Simulation summary

Task: estimate the PET-OMAD-S (machine-learned potential) result for AlGaInN3 (No. 9).
Answer: lowest optical phonon frequency at Γ (imaginary shown as negative) 115.5 cm-1

Q: What does PBEsol give for MgSiO3 (No. 161)?
A: The lowest optical phonon frequency at Γ (imaginary shown as negative) is 268.4 cm-1, the mean clamped-ion dielectric constant is 3.352, the long-wavelength refractive index n∞ averaged over polarisation directions is 1.831 and the birefringence (ne − no) is 0.008.
When MgSiO3 (Pbca) is measured, the electronic permittivity is 2.76 (along a, 60 K, polarised infrared reflectance). When MgSiO3 (enstatite) is measured, the refractive index is 1.66 (at 589 nm, single listed value). When MgSiO3 (enstatite, Pbca) is measured, the size of the birefringence is 0.009 (single crystal, at 589 nm, natural gem mineral).

Q: What does PBE+D3(BJ) give for KI (No. 194)?
A: The lowest optical phonon frequency at Γ (imaginary shown as negative) is 51.84 cm-1.

Task: estimate the PBEsol result for ZnHgSe2 (No. 160) ((0001) plane strained biaxially by -1%).
Answer: lowest optical phonon frequency at Γ (imaginary shown as negative) 30.32 cm-1

Task: estimate the r2SCAN+rVV10 result for 2H-MoTe2 (No. 194) (uniaxial strain ∥ [11-20]: +2%, transverse dimensions constant).
Answer: lowest optical phonon frequency at Γ (imaginary shown as negative) 22.18 cm-1

Task: estimate the PET-MAD-S 1.6 (machine-learned potential) result for Hg2AsF (No. 160).
Answer: lowest optical phonon frequency at Γ (imaginary shown as negative) 15.52 cm-1

Task: estimate the PET-OMat-S (machine-learned potential) result for In2NaSr (No. 225) (uniaxial strain ∥ [110]: -2.4%, transverse dimensions constant).
Answer: lowest optical phonon frequency at Γ (imaginary shown as negative) 57.72 cm-1

Task: estimate the PBEsol+D3(BJ) result for InAlSb2 (P-4m2) (+4.5% shear strain between [001] and [110]).
Answer: lowest optical phonon frequency at Γ (imaginary shown as negative) 42.11 cm-1

Task: estimate the PBE+D3(BJ) result for MoSSe (No. 164) (uniaxial strain ∥ [0001]: +4.5%, transverse dimensions constant).
Answer: lowest optical phonon frequency at Γ (imaginary shown as negative) 22.45 cm-1 and mean clamped-ion dielectric constant 12.60

Q: What does PBEsol give for rutile GeO2 (P42/mnm)?
A: The lowest optical phonon frequency at Γ (imaginary shown as negative) is 150.7 cm-1, the mean clamped-ion dielectric constant is 4.409 and the long-wavelength refractive index n∞ averaged over polarisation directions is 2.100.
In experiments on it, the electronic permittivity is 4.4 (along c) and the refractive index is 2.05 (tetragonal, rutile).

Q: What does GFN1-xTB (tight binding) give for B3P2As (No. 119) (uniaxial strain ε = -0.5% along [100])?
A: The lowest optical phonon frequency at Γ (imaginary shown as negative) is 190.7 cm-1.

Task: estimate the MACE-MPA-0 (machine-learned potential) result for TaSbSe5 (I4mm).
Answer: lowest optical phonon frequency at Γ (imaginary shown as negative) -40.42 cm-1

Task: estimate the PET-OMat-S (machine-learned potential) result for Si3C2Ge (No. 6).
Answer: lowest optical phonon frequency at Γ (imaginary shown as negative) 87.54 cm-1

Q: What does GFN1-xTB (tight binding) give for MoWS4 (No. 187) (uniaxial strain ∥ [11-20]: +2%, transverse dimensions constant) (remark: doubtful: it relaxed to a cell whose proportions differ from the given one's by over 8%)?
A: The lowest optical phonon frequency at Γ (imaginary shown as negative) is 21.56 cm-1.

Q: What does PET-OMat-S (machine-learned potential) give for a sheet of InTe (+2% in-plane biaxial strain)?
A: The lowest optical phonon frequency at Γ (imaginary shown as negative) is 30.94 cm-1.

Q: What does GFN1-xTB (tight binding) give for Al4P2AsSb (No. 25) (-3% equibiaxial strain in (010), other strain components zero)?
A: The lowest optical phonon frequency at Γ (imaginary shown as negative) is -45.78 cm-1.

Q: What does PBE give for MoTi (No. 65)?
A: The lowest optical phonon frequency at Γ (imaginary shown as negative) is 166.0 cm-1.

Task: estimate the non-SCC DFTB (tight binding) result for 4H-SiC (+1.5% equibiaxial strain in (0001), other strain components zero).
Answer: lowest optical phonon frequency at Γ (imaginary shown as negative) 195.7 cm-1

Q: What does PET-OMat-S (machine-learned potential) give for 3R-InCuO2?
A: The lowest optical phonon frequency at Γ (imaginary shown as negative) is 125.9 cm-1.

Q: What does PET-OMAD-S (machine-learned potential) give for Ta3C2 (No. 160)?
A: The lowest optical phonon frequency at Γ (imaginary shown as negative) is 76.15 cm-1.

Task: estimate the PBE result for Ruddlesden-Popper ZrBa2O4.
Answer: lowest optical phonon frequency at Γ (imaginary shown as negative) 78.15 cm-1, mean clamped-ion dielectric constant 4.486, long-wavelength refractive index n∞ averaged over polarisation directions 2.118 and birefringence (ne − no) 0.028

Task: estimate the PBE result for rock-salt PbTe (Fm-3m) (-1.5% biaxial strain in the (110) plane, other dimensions held).
Answer: lowest optical phonon frequency at Γ (imaginary shown as negative) 35.10 cm-1

Q: What does PBEsol give for AlIn2Sb3 (No. 119) ((001) plane strained biaxially by +0.5%)?
A: The lowest optical phonon frequency at Γ (imaginary shown as negative) is 39.00 cm-1.

Task: estimate the GFN1-xTB (tight binding) result for anatase TiO2 (I41/amd) (-1.5% uniaxial strain along [001]).
Answer: lowest optical phonon frequency at Γ (imaginary shown as negative) -32.41 cm-1